First-principles data

Ti3Ta3Ru4Cu2 [P-3m1], +2.4% biaxial strain in the (0001) plane | DFT (r2SCAN) (remark: doubtful: the average over energy may be far from the value at the Fermi level itself, and can even change the other way) | density of states within about 0.4 eV of the Fermi energy 0.546 states/eV per atom
Si5Ge3Sn2 [R3m], uniaxial [0001] strain of +1.2% | DFT (r2SCAN) | unit-cell edge length a 4.049 Å | unit-cell parameter c 50.36 Å | ρ 4.151 g/cm³ | avg. NN distance rNN 2.448 Å | shortest bond length from Si to its first coordination sphere 2.372 Å | d_max from Si to its first coordination shell 2.607 Å
CsCl-type caesium auride | PBEsol0 | computed min. direct gap 2.592 eV
tantalum phosphide TaP4 [P4/mmm] | DFT (PBEsol) | density of states within about 0.4 eV of the Fermi energy 0.352 states/eV per atom | frequency of the highest optical mode at Γ in the computed cell 455.1 1/cm
WMoSe2Te2 [P-6m2] | PBE+D3(BJ) | cell volume per atom 21.8 Å³ per atom
CoAl [Pm-3m], on the lattice of IrAl | DFT (PBEsol) | density of states within about 0.2 eV of the Fermi energy 0.591 states/eV per atom | Fermi-surface average of vF 2.638 10⁵ m/s | maximum spin magnetic moment on a single atom 0.000 μ_B
aluminum monophosphide [Pa-3] | DFT (PBEsol) | cell volume per atom 18.6 Å³ per atom
lanthanum bismuth aluminum oxide LaBiAl2O6 [R32] | SevenNet-0+D3(BJ) (machine-learned potential) (remark: without LO-TO splitting) | highest phonon wavenumber at q = 0 (without LO–TO splitting) 738 1/cm
LiAuTa2O6 [R3] | SevenNet-0+D3(BJ) (machine-learned potential) | elastic stiffness coefficient c44 18.62 GPa | Poisson's ratio (Hill) 0.392 | polycrystalline P-wave velocity 4.020 km s⁻¹ | polycrystalline transverse sound velocity 1.696 km s⁻¹ | Debye temperature (elastic) 251.6 K
B2 MgAg [Pm-3m] | DFT (PBEsol) | cell volume per atom 17.6 Å³ per atom; vs measured: volume = 17.64 Å³/atom (diffraction)
SnSeO5 [Pnma] | DFT (PBE) | enthalpy of formation -0.81 eV/atom
BiRuO3 [R3c], -2.4% biaxial strain in the (0001) plane | DFT (PBE) | cell volume per atom 12.5 Å³ per atom
Rb3KCr2F12 [P-4m2] | PBE+U | cell volume per atom 18.0 Å³ per atom
CaF2-type cobalt disilicide, (110)-plane biaxial strain: +1.6%, cell clamped out of plane | DFT (PBE) | computed E_gap 0.00 eV
GaSe, sheet, +0.8% uniaxial strain along a shortest lattice vector | HSEsol | computed min. direct gap 3.021 eV
GePb3C3Sn [P3m1] | rVV10 | enthalpy of formation 1.13 eV/atom